Calculated properties

CsCl-type CsI (Pm-3m, cubic) | LDA | cell volume per atom 42 Å3/atom; vs experimental value: volume 47.62 Å³/atom (diffraction)
AgZn5 (P-62m, hexagonal) | HISS | cell volume per atom 15 Å3/atom
SrAuSi (P63/mmc, hexagonal) | PBEsol | cell volume per atom 24 Å3/atom
MgZnSe2 (P-4m2, tetragonal) | PBEsol | cell volume per atom 24 Å3/atom
V2Ga (I4/mmm, tetragonal) | r²SCAN+D3(BJ) | cell volume per atom 13 Å3/atom
ZnMoO4 (I41/a, tetragonal), under 12 GPa pressure | r²SCAN | cell volume per atom 10 Å3/atom; vs experimental value: ZnMoO4 (P-1) at ambient pressure: volume 14.27 Å³/atom (diffraction)
In4HgSeTe2 (P2/m, monoclinic), under 2 GPa pressure | PET-MAD-S 1.6 (machine-learned potential) | cell volume per atom 27 Å3/atom
Sc2InAl2N5 (C2/m, monoclinic) | PET-MAD-S 1.6 (machine-learned potential) | cell volume per atom 10 Å3/atom
Mg2GeSiAs4 (I-42m) | PBEsol | cell volume per atom 24 Å3/atom
HfAu2In (Fm-3m) | WC | cell volume per atom 19 Å3/atom; vs experimental value: volume 17.28 Å³/atom (diffraction)
TiGeSi (Cmmm, orthorhombic) | PET-OMat-S (machine-learned potential) | cell volume per atom 15 Å3/atom
Ga3Al3N4As2 (P3m1, trigonal) | PBEsol | cell volume per atom 14 Å3/atom
Ag7Si (Fm-3m, cubic) | HSE06 | cell volume per atom 17 Å3/atom
Hf3TiIr4 (Imm2) | r²SCAN | cell volume per atom 17 Å3/atom
CaZnP (C2/m, monoclinic), uniaxial [010] strain of +1% | LDA | cell volume per atom 20 Å3/atom
Li2PbGeS3Se (Cm, monoclinic) | HSE06 | cell volume per atom 22 Å3/atom